Simulation summary

compound	symmetry	system	measured	theory	remark	computed energy band gap [eV]
rhombohedral NaY₃Bi₂Te₂	R-3m	-	-	r2SCAN+rVV10	-	0.00
tetragonal LiAg₂	I4/mmm	-	-	DFT-r2SCAN	-	0.00
hexagonal CaPd₃Be₂	P6/mmm	-	-	DFT-PBEsol	-	0.00
defect chalcopyrite cadmium indium selenide	-	-	band gap = 1.3 eV (β, indirect, absorption edge)	DFT-HSE06	-	1.86
Sr14Sn3As12	R3	-	-	DFT-HSE06	-	1.49
orthorhombic RbAs	P2₁2₁2₁	-	-	DFT-r2SCAN	-	0.91
CaGa2SiO6	P-1	-	-	DFT-r2SCAN	-	4.26
hexagonal Li₃BaHg₂	P6/mmm	-	-	DFT-r2SCAN	-	0.00
tetragonal Ta₂O₃F₄	P4/m	-	-	DFT-HSE06	-	4.90
TlLaMo2O8	I-4	-	-	DFT-HSE06	-	3.05
rhombohedral HfSnO₃	R3m	-	-	DFT-HSE06	-	3.74
Nb2Sb3O8(BO3)	P-1	-	-	DFT-r2SCAN	-	2.72
monoclinic Zn₂PdBr₆	C2	-	-	DFT-HSE06	-	2.60
trigonal HfTiNBr₂	P3m1	-	-	DFT-r2SCAN	-	0.00
monoclinic plumbous bromide	C2/m	-	PbBr2 (Pnma): optical gap = 3.93 eV (8 K, two-photon excitation spectroscopy)	r2SCAN+rVV10	-	2.40
rhombohedral NaNdS₂	R-3m	-	-	DFT-HSE06	4f levels left out	3.06
ZrBeP2	P3m1	-	-	DFT-HSE06	-	0.00
trigonal cesium sulphate	P-3m1	-	-	DFT-r2SCAN	-	5.69
rhombohedral bismuth(III) iodide	R-3c	-	BiI3 (R-3): band gap = 1.67 eV	DFT-HSE06	-	1.85
tetragonal Sr₂Au₆Cd₅O₂	I4/mmm	non-spin-polarized	-	r2SCAN+rVV10	-	0.00
ZnTe4Cl4	I-4	-	-	DFT-HSE06	-	1.18
hexagonal TlSc₂Ga₃O₉	P6₃cm	-	-	DFT-r2SCAN	-	2.65
trigonal RhAu₃Sn₄	P-3m1	-	-	r2SCAN+rVV10	-	0.00
tetragonal Ba₃PbN	P4/mmm	-	-	DFT-r2SCAN	-	0.00
CsGeIO6	P312	-	-	G0W0 with spin-orbit coupling	-	5.63
ScSCl	Pmmn	-	-	DFT-HSE06	-	3.14
Rb2Mg2W3O12	P213	-	-	DFT-HSE06	-	6.05
rhombohedral lithium trichlorostannate	R3c	-	-	r2SCAN+rVV10	-	3.99
GeAsSe	Cmc21	-	-	DFT-HSE06	-	1.60
cubic RbTl₂BSe₃	P2₁3	-	-	DFT-HSE06	-	2.42
monoclinic Si₁₇N₂₁	C2/m	-	-	DD-r2SCANH	-	4.05
GeSO4	Pnma	-	-	DFT-HSE06	-	5.72